KHgSb [P63/mmc] | revPBE (remark: without LO-TO splitting) | highest optical phonon frequency at Γ: 112 cm^-1
TiMnGa2 [Cmmm], +2.25% equibiaxial strain in (001) | DFT (PBEsol) | longest Ga bond length in the first coordination shell: 2.820 Å | (001) out-of-plane strain: -2.142 %
In2SbF [P-6m2], at 4 GPa | DFT-LDA | volume per atom: 20.5 Å3/atom
zincblende GaSb [F-43m], -1.6% axial strain in the [001] direction | DFT-LDA | E_strained − E_unstrained: 1.436 meV atom⁻¹ | longitudinal stress in uniaxial tension (+) or compression (−): -0.974 GPa
Ta [Im-3m], at 20 GPa | DFT (PBEsol) | N(E) within ~0.2 eV of E_F: 1.234 states/eV per atom | mean Fermi velocity ⟨v_F⟩: 6.552 10⁵ m/s | intraband plasma frequency ω_p (isotropic average): 9.664 eV | ⟨ρλ⟩ (orientational average): 3.917 10⁻¹⁶ Ω m²; vs measured: Ta (Im-3m) at ambient pressure: plasma energy 7.2 eV (295 K, Drude fit)
ZnSnCl6, 2D form | DFT (PBEsol) | calculated band gap E_g: 3.09 eV
GaLuO3 [R-3] | DFT (PBE) (remark: doubtful) | directional harmonic mean hole mass ⟨1/m_h*⟩⁻¹: 1.657 m_0
Sr3HfPb2O9 [Cmmm], with the lattice vectors of Sr3HfTi2O9 | r2SCAN meta-GGA | nearest-neighbor distance averaged over all atoms: 2.131 Å | mean distance d_avg of the 6 nearest atoms from the Pb site: 2.005 Å
In2TeO3 [Pma2] | DFT (PBE) (remark: doubtful: it includes the strain energy of another functional's geometry) | E_f: -0.72 eV atom⁻¹
Ru [Fm-3m] | DFT (PBE) | elastic stiffness constant C44: 248.4 GPa | ν_VRH: 0.248 | longitudinal wave speed c_L in a polycrystal: 6.787 km/s | S-wave velocity of the polycrystalline material: 3.930 km/s | θ_D from elastic constants: 541.2 K; vs measured: Ru (A3, P63/mmc): Debye temperature 580 K; Ru (P63/mmc): longitudinal speed of sound 6530 m/s, transverse speed of sound 3668 m/s, or 3.668 km/s (polycrystal, 293 K); Ru (hcp, P63/mmc): Poisson's ratio 0.25
Li2FeP2S6 [P312] | r2SCAN+rVV10 | highest spin magnetic moment among all atomic sites: 3.470 Bohr magnetons
V2STe2 [P-6m2], AFM stacking of FM (0001) layers | TPSS (remark: doubtful: it includes the strain energy of another functional's geometry) | total energy referenced to the ferromagnetically initialised calculation: 0.27 meV per V atom
GaAlAsSb [R3m], +1% equibiaxial strain in (0001) | DFT (PBE) | E_strained − E_unstrained: 1.936 meV atom⁻¹ | mean in-plane normal stress in the tension-positive convention: 1.217 GPa
Cu2Sc3GaO8 [R-3m], +3% biaxial strain in the (11-20) plane | r2SCAN meta-GGA | highest spin magnetic moment among all atomic sites: 0.683 Bohr magnetons | E_strained − E_unstrained: 12.00 meV atom⁻¹ | mean in-plane normal stress in the tension-positive convention: 2.039 GPa
Mg2CdPAs [P3m1], +2.4% biaxial strain in the (0001) plane, other dimensions held | DFT (PBE) | lowest zone-centre optic mode frequency (negative when imaginary): 98.56 cm^-1
Sr3Hf2SnO9 [P4/mmm], at 2.5 gigapascals | r2SCAN meta-GGA | volume per atom: 13.5 Å3/atom